Calculated properties

- cubic BaF2: PBEsol longitudinal acoustic velocity (polycrystalline average) 4.391 km s⁻¹, vt (polycrystal) 2.270 km s⁻¹, Debye temperature from elastic wave velocities 282.6 K; vs observed: longitudinal speed of sound = 4.35 km/s (fluorite, polycrystal), transverse speed of sound = 2.284 km/s (fluorite, 298 K, Hill average, pulse superposition), Debye temperature = 282 K (from elastic constants, ultrasonic elastic constants at low temperature)
- ordered Ga0.5Al0.5P (No. 115): PBEsol shear modulus (VRH average) 49.18 GPa, Young's modulus (Voigt–Reuss–Hill average) 123.9 GPa, C11 160.9 GPa, C12 33.61 GPa, C13 63.24 GPa
- hcp Re (No. 194), +1.5% biaxial strain in the (10-10) plane: vdW-DF-C09 (remark: doubtful) mean carrier speed at the Fermi energy 5.183 10⁵ m/s
- B1 CaO, at 16 GPa: r²SCAN CBM effective mass 0.53 m_0; vs observed: CaO (phase not stated) at ambient pressure: electron mass = 0.5 m_e (700 K, Hall mobility)